Computed values

According to PET-MAD-S 1.6+D3(BJ) (machine-learned potential), N2ScY (Cm, monoclinic) has a bulk modulus K of 165 GPa.

At the DFT (PBEsol) level, WAg (Cmmm) (at 2.5 GPa) shows a b of 4.345 angstrom, a lattice constant c of 4.804 angstrom, a density of 15.24 g/cc, a mean nearest-neighbour distance of 2.653 angstrom, a shortest bond length from W to its first coordination sphere of 2.653 angstrom and a volume change of -1.257 %.

At the DFT (PBE) level, Ga6PAs3Sb2 (P3m1) shows a density of 6.086 g/cc, a mean nearest-neighbour distance of 2.664 angstrom, an a of 3.782 angstrom, a lattice constant c of 20.21 angstrom and an avg. 1NN shell distance (Ga site) of 2.742 angstrom.

At the DFT (r2SCAN) level, B2 MgLu (Pm-3m) shows a calculated VBM–CBM gap of 0.0 eV.

According to Stillinger-Weber (force field), wurtzite mercury telluride (P63mc, hexagonal) (+2.4% (11-20) biaxial strain, out-of-plane dimension fixed) (remark: without LO-TO splitting) has a highest phonon wavenumber at q = 0 (without LO–TO splitting) of 163 cm⁻¹. When HgTe (zinc blende, F-43m) is measured, the highest zone-centre phonon is 116 cm⁻¹ (film, 1.5 K, resonant Raman scattering).

At the PET-OMat-S (machine-learned potential) level, C3Pb (P-4m2, tetragonal) shows an average volume per atom of 12 Å^3/atom.

According to optB86b-vdW, MnNiPdPt (Pmmm, orthorhombic) has an average volume per atom of 14 Å^3/atom.

According to hybrid DFT (HSE06), H2CdO2 (P-3m1) has a calculated minimum vertical band gap of 3.746 eV.

According to DFT (r2SCAN), beta-quartz germanium dioxide (remark: doubtful) has a mh* (harmonic average over directions) of 3.528 m_0.

At the WC level, ordered Zr0.5Ti0.5O2 (Pnc2, orthorhombic) (remark: doubtful) shows a mh* (harmonic average over directions) of 3.024 m_0.

According to HSE06@PBE, hafnium oxide (Pa-3, cubic) has a calculated minimum vertical band gap of 6.415 eV. Measurements on HfO2 (monoclinic, P21/c) find a smallest direct gap of 5.61 eV (powder, 300 K, diffuse reflectance).

At the DFT (PBE) level, InN2Y (R-3m, rhombohedral) shows a formation enthalpy of -0.7 eV atom⁻¹.